## Ba2SnBi2 (space group Immm), (001) surface, 10.2 Å film
PET-OMat-S (machine-learned potential) results
γ_surf: 0.5 J/m^2

## Heusler TiCo2Al (space group Fm-3m)
PBEsol+SOC results
near-Fermi-level density of states (DOS, window half-width ≈ 0.4 eV): 0.592 states/eV per atom
largest on-site spin moment: 0.552 μ_B
maximum on-site orbital magnetic moment (absolute value): 0.013 μ_B
observed: ordered moment = 0.35 μB (for Co)

## rhombohedral yttrium scandium indium nitride Y2Sc3In2N7 (space group R3m), Zr_Sc (site 3 of 3), on 1 of 9 sublattice sites
r2SCAN meta-GGA results
a-axis lattice constant: 3.311 Å
c-axis length: 56.04 Å
average bond length at the dopant site (6 nearest neighbors): 2.261 Å
relative change in volume per atom: 0.194 %

## cubic Ti-V-Mo compound TiV2Mo(110) slab (space group Fm-3m), slab thickness = 6.5 Å
r2SCAN meta-GGA results
E_vac − EF: 4.6 eV

## monoclinic Ga3N2P (space group Cm), O_N (site 3 of 4), on 1 of 12 sublattice sites
r2SCAN meta-GGA results
a-axis lattice constant: 12.70 Å
unit cell dimension b: 3.423 Å
c-axis length: 8.063 Å
average bond length at the dopant site (4 nearest neighbors): 2.067 Å
relative change in volume per atom: 0.980 %

## V2AuS4 (space group Imm2), (110) surface, 12.3 Å film
r2SCAN meta-GGA results
nearest-neighbor distance averaged over all atoms: 2.284 Å
slab thickness between the outermost nuclei: 11.44 Å
shortest interatomic contact: 2.138 Å

## orthorhombic Hf3Ti2C2N3 (space group Imm2)
DFT-LDA results
near-Fermi-level density of states (DOS, window half-width ≈ 0.2 eV): 0.305 states/eV per atom

## BaAg2GeS4 (space group I222), (100) surface, 10.0 Å film
PBEsol+D3(BJ) results
remark: doubtful: a label or description may not fit the structure that was computed
calculated minimum direct band gap: 1.114 eV